Simulation summary

1. C14H12Br2N2Pb [C2/c, No. 15]: r²SCAN+rVV10 volume per atom 11.9 A^3/atom
2. Mg2Ag5Ga5 [C2/m, No. 12]: DFT-r2SCAN volume per atom 17.3 A^3/atom
3. Na2Ag2HfTe4 [C2/m, No. 12]: r²SCAN+rVV10 volume per atom 27.0 A^3/atom
4. Sc3GaN [Pm-3m, No. 221]: DFT-r2SCAN volume per atom 16.7 A^3/atom
5. Fr3Zn2F8 [R-3m, No. 166]: DFT-r2SCAN volume per atom 21.6 A^3/atom
6. PdPt7Bi2As2 [I4/mmm, No. 139]: DFT-r2SCAN volume per atom 19.6 A^3/atom
7. Sr2ZnGe [P2_1/m, No. 11]: DFT-r2SCAN volume per atom 29.8 A^3/atom
8. Rb2GdYTe4 [P-3m1, No. 164]: r²SCAN+rVV10 volume per atom 37.1 A^3/atom
9. Rb4TlO3 [Cc]: r²SCAN+rVV10 volume per atom 25.0 A^3/atom
10. SrRh2B2 [Fddd, No. 70]: DFT-r2SCAN volume per atom 15.1 A^3/atom [experiment: volume 15.02 Å³/atom (diffraction)]
11. BaSn2Bi [Cm, No. 8]: r²SCAN+rVV10 volume per atom 32.4 A^3/atom
12. Y4RhTe3 [P2/c, No. 13]: r²SCAN+rVV10 volume per atom 28.3 A^3/atom
13. NaTlSbBr6 [P312, No. 149]: r²SCAN+rVV10 volume per atom 33.7 A^3/atom
14. CaInGa6 [Pmm2, No. 25]: DFT-r2SCAN volume per atom 20.6 A^3/atom
15. SrCaPtAg [Amm2, No. 38]: DFT-r2SCAN volume per atom 26.5 A^3/atom
16. C6H4Cu2N2S2 [Ama2, No. 40]: r²SCAN+rVV10 volume per atom 12.1 A^3/atom [experiment: volume 12.71 Å³/atom (293 K, diffraction)]